Computed values

cubic manganese(IV) oxide (space group Fm-3m, No. 225) by DFT-PBE => heat of formation -1.2 eV per atom; vs measured: MnO2 (pyrolusite, P42/mnm): formation enthalpy -520.03 kJ/mol, or -1.7966 eV/atom (298 K)
orthorhombic TaTiHf2Si4 (space group Pmm2, No. 25) by DFT-r2SCAN => DOS near EF (about ±0.2 eV) 0.508 states/eV per atom
monoclinic ordered Ta0.5Nb0.5C (space group Cm, No. 8) by PET-MAD-S 1.6 (machine-learned potential) => heat of formation -0.7 eV per atom
tetragonal Bi4Mn2CaBa (space group P4mm, No. 99) by WC (remark: not the ground state) => calculated bandgap energy 0.0 eV
tetragonal WPbBa2O6 (space group I4/m, No. 87), keeping the Ba2CaWO6 lattice by DFT-PBEsol => hole effective mass (harmonic mean over directions) 0.355 m_e
trigonal ordered Sn0.625Si0.375 (space group P3m1, No. 156) by DFT-PBEsol => DOS near EF (about ±0.2 eV) 0.158 states/eV per atom
marcasite-type iron diselenide (space group Pnnm, No. 58), under uniaxial strain of -1.2% in the [010] direction by DFT-PBEsol (remark: doubtful) => V/N 16 Å³ per atom; vs measured: unstrained FeSe2 (Pnnm): volume 16.51 Å³/atom (148 K, diffraction)
gamma-trilithium arsenate, +1.5% (001) biaxial strain by SevenNet-0+D3(BJ) (machine-learned potential) => strain energy 1.891 meV/atom, ⟨σ∥⟩ (tension positive) 1.839 GPa
MgBa2TeO6 (space group Fm-3m) by DFT-HSE06 => calculated min. direct gap 3.526 eV
Hg4Zn4S3Te5 (space group P3m1), +3.6% uniaxial strain along [1-100], other dimensions held by PET-MAD-S 1.6+D3(BJ) (machine-learned potential) => strain energy 7.179 meV/atom, σ (uniaxial, tension positive) 2.153 GPa
monoclinic ScLaBr4Cl2 (space group Pm, No. 6), uniaxial strain ∥ [001]: +1.5%, transverse dimensions constant by SCAN => calculated bandgap energy 2.8 eV
tetragonal lead titanium oxide, under uniaxial strain of -1.5% in the [110] direction by DFT-PBE (remark: doubtful) => me* 1.04 m_e
NaCl-type cerium monoxide, -1.5% (111) biaxial strain by DFT-r2SCAN => mean Fermi velocity ⟨vF⟩ 2.119 10⁵ m/s, strain energy 5.933 meV/atom, ⟨σ∥⟩ (tension positive) -3.686 GPa
SnSi4C5 (space group Imm2), at 4 GPa by CHGNet 0.3.0 (machine-learned potential) => V/N 11 Å³ per atom
rhombohedral lithium manganese dioxide (space group R3m, No. 160) by TPSS (remark: not the ground state) => DOS near EF (about ±0.2 eV) 0.613 states/eV per atom, mean Fermi velocity ⟨vF⟩ 1.453 10⁵ m/s, spin polarization near the Fermi level 97.96 %, maximum site-projected spin moment 3.712 Bohr magnetons; vs measured: LiMnO2 (Pmmn): ordered moment 3.69 μB (for Mn, 11 K, neutron powder diffraction)
CoCrO4 (space group Cmcm) by DFT-PBEsol => DOS near EF (about ±0.4 eV) 0.558 states/eV per atom, spin polarization near the Fermi level -80.66 %, maximum site-projected spin moment 2.420 Bohr magnetons